DFT results

Q: What does vdW-DF-C09 give for a (010) slab of AlCu in P21/m (film thickness 8.0 Å)?
A: The calculated energy gap is 0.00 eV.
Experiment gives bulk AlCu (C2/m) a band gap of 0 eV (metallic, no gap).

Task: estimate the HSE06 result for the (100) surface of La3Ni7Cu2 in C2/m (4.1 Å film).
Answer: calculated energy gap 0.00 eV

Task: estimate the HSE06 result for a (11-20) slab of CsCoF3 in P63/mmc (film thickness 12.5 Å) (remark: doubtful: the run may have ended in a false, metastable or unconverged electronic or spin state).
Answer: calculated energy gap 4.12 eV

Q: What does HSE06 give for a slab model of the (100) surface of ScHfIr2 (approx. thickness: 9 Å, orientation: {110} (parent cubic basis))?
A: The calculated energy gap is 0.00 eV.

Task: estimate the TM result for W2FeB2 in P4/mbm.
Answer: calculated energy gap 0.00 eV

Task: estimate the HSE06 result for the (110) surface of Y3ZnGa2 in P4/mmm (9.9 Å film).
Answer: calculated energy gap 0.00 eV

Q: What does PBEsol give for Nb2Au3 in I4/mmm?
A: The calculated energy gap is 0.00 eV.

Q: What does HSE06+D3 give for a two-dimensional structure of HfTeSe4 in C2/m (1L)?
A: The calculated energy gap is 1.50 eV.

Task: estimate the r2SCAN+SOC result for the (11-20) surface of RuIrPd in P3m1 (5.4 Å film).
Answer: calculated energy gap 0.00 eV

Task: estimate the r2SCAN+SOC result for Zr6N6TeS2 in P-31m.
Answer: calculated energy gap 0.54 eV

Task: estimate the HSE06 result for TiVO4 in P212121.
Answer: calculated energy gap 2.23 eV

Task: estimate the HISS+SOC result for a (11-20) slab of In3GaAs4 in P3m1 (film thickness 6.3 Å).
Answer: calculated energy gap 1.68 eV
Experimentally, bulk In0.75Ga0.25As (alloy, F-43m) has a band gap of 0.57 eV (12 K, band-to-band photoluminescence peak).

Q: What does optPBE-vdW give for a (001) slab of Mn2Pd3Au6 in C2/m (film thickness 9.8 Å)?
A: The calculated energy gap is 0.00 eV.

Task: estimate the r2SCAN result for a (110) slab of In2GeSTe2 in I4mm (film thickness 11.8 Å).
Answer: calculated energy gap 0.00 eV

Task: estimate the mBEEF result for a (100) slab of HfFeGe in I4/mmm (film thickness 5.6 Å).
Answer: calculated energy gap 0.00 eV

Task: estimate the PBEsol result for a (110) slab of Mg3ZnIn2 in P4/mmm (film thickness 4.4 Å).
Answer: calculated energy gap 0.00 eV

Q: What does HSE06 give for Cs6AlSb3 in P21/m?
A: The calculated energy gap is 1.10 eV.

Task: estimate the HSE06 result for a (001) slab of In2PSb in P21/m (film thickness 10.8 Å).
Answer: calculated energy gap 0.00 eV

Q: What does HISS give for a (110) slab of SrWO4 in Cmc21 (film thickness 11.2 Å) (remark: doubtful: the cells may differ in a second way, such as a distortion that only some of them made, so their differences needn't come from the stated change)?
A: The calculated energy gap is 5.38 eV.

Task: estimate the PBEsol result for a (010) slab of β-RbCO2 (film thickness 11.3 Å).
Answer: calculated energy gap 0.00 eV

Q: What does HSE06 give for a (010) slab of Mg2ZnTe3 in Cc (film thickness 20.1 Å)?
A: The calculated energy gap is 2.96 eV.

Task: estimate the HSE06 result for a (001) slab of SrNi4P2 in P42/mnm (film thickness 3.5 Å).
Answer: calculated energy gap 0.00 eV

Task: estimate the vdW-DF-C09 result for Cs2LiSb in Cmcm.
Answer: calculated energy gap 0.84 eV

Q: What does r2SCAN give for a (110) slab of Ti3GaC in C2/m (film thickness 8.9 Å)?
A: The calculated energy gap is 0.00 eV.